1. CeAmZr2O7 [Imma]: r2SCAN+U density 7.33 g/cm³
2. Ca2RhO4 [Cmmm]: r2SCAN states at the Fermi level 0.16 per eV per atom
3. SrCaCoN₂ [C2/m]: r2SCAN mean spins with what they induce (Co) 2.06 μB
4. C₁₂H₁₀O₂S₂ [P2₁/c]: r2SCAN+rVV10 mean Bader basin volume (C) 10.1 Å³, mean Bader basin volume (H) 6.1 Å³, mean Bader basin volume (O) 18.5 Å³, mean Bader basin volume (S) 23.1 Å³
5. RbAg2HfF8 [C2/m]: r2SCAN energy above hull 92 meV/atom, cohesive energy 4.34 eV/atom, density 4.75 g/cm³, formation energy with spin-orbit coupling -2.686 eV/atom
6. Ba2SrAl2Si2 [Immm]: r2SCAN states at the Fermi level 0.31 per eV per atom
7. LaIrSn2 [Immm]: r2SCAN electrons per atom (filled shells, Sn 5s) 1.4, band centre from the Fermi level (filled shells, Sn 5s) -7.56 eV, electrons per atom (filled shells, Sn 5p) 2.6, band centre from the Fermi level (filled shells, Sn 5p) -2.84 eV
8. Ba2LaCu6 [P6/mmm]: r2SCAN unscreened plasma energy of free electrons 4.14 eV, least unscreened plasma energy over polarisations 3.58 eV, lowest plasmon 7.64 eV, plasmonic quality −ε1/ε2 at 633 nm 0.54, sunlight absorbed by an opaque piece 41 %, daylight through a 10 nm film 38 %
9. Rb₂NaLiSe₂ [Ibam]: r2SCAN+rVV10 mean Bader basin volume (Rb) 30.0 Å³, mean Bader basin volume (Na) 9.6 Å³, mean Bader basin volume (Li) 4.0 Å³, mean Bader basin volume (Se) 47.6 Å³
10. ZB InAs: r2SCAN+rVV10 distance to the next valence band 0.00 eV
11. Sc5ZrRh4 [P4/mmm]: r2SCAN states at the Fermi level per eV per atom of its element (Sc 3d) 0.36, states at the Fermi level per eV per atom of its element (Zr 4d) 1.02, states at the Fermi level per eV per atom of its element (Rh 4d) 0.29
12. Am₃NbO₆ [P2₁/c]: r2SCAN volume 14.5 Å³/atom
13. Sr₄GeSe₅ [I4]: r2SCAN+rVV10 nearest neighbours (Ge–Se) 2.52 Å, nearest neighbours (Sr–Se) 3.07 Å
14. C₄H₁₆Cl₂N₂O₁₀ [P2₁/c]: r2SCAN+rVV10 volume 8.6 Å³/atom [observed: volume 9.26 Å³/atom (293 K, diffraction)]
15. ScCuSi [P6̄2m]: r2SCAN nearest neighbours (Cu–Si) 2.47 Å, nearest neighbours (Sc–Si) 2.73 Å
16. γ-Li₃BN₂: r2SCAN volume 9.2 Å³/atom [observed: Li3BN2 (P42/mnm): volume 9.45 Å³/atom (diffraction)]
17. NdMgNi₄H₄ [Pmn2₁]: r2SCAN bulk modulus 119 GPa
18. Sr₂Au₇Ge [P4̄m2]: r2SCAN unscreened plasma energy of free electrons 4.22 eV, least unscreened plasma energy over polarisations 3.24 eV, plasmonic quality −ε1/ε2 at 633 nm 0.70, sunlight absorbed by an opaque piece 36 %, daylight through a 10 nm film 39 %, width of hyperbolic range 0.00 eV
19. AgBi2NbO6 [P21/c]: r2SCAN distance to the next valence band 0.00 eV
20. Na₃VOS₃ [Cmc2₁]: HSE06 theoretical band gap 2.87 eV
21. Na₉O₂Br₃ [P3̄m1]: r2SCAN+SOC valence spin splitting 0.00 meV, valence spin splitting coefficient α 0.00 eV Å, conduction spin splitting 0.00 meV, conduction spin splitting coefficient α 0.00 eV Å
22. PaVSiO6 [P312]: r2SCAN electrons per atom (filled shells, Si 3p) 0.8, band centre from the valence band top (filled shells, Si 3p) -7.07 eV, electrons per atom (filled shells, O 2p) 4.8, band centre from the valence band top (filled shells, O 2p) -4.83 eV
23. LiCmOSe [P4/nmm]: r2SCAN electrons per atom (filled shells, Cm 6d) 1.4, band centre from the valence band top (filled shells, Cm 6d) -3.01 eV, electrons per atom (filled shells, Cm 5f) 7.1, band centre from the valence band top (filled shells, Cm 5f) -1.38 eV, electrons per atom (filled shells, O 2p) 4.8, band centre from the valence band top (filled shells, O 2p) -2.93 eV
24. IrZnIn₄ [I4/mcm]: r2SCAN states at Fermi level with spin-orbit coupling 0.42 per eV per atom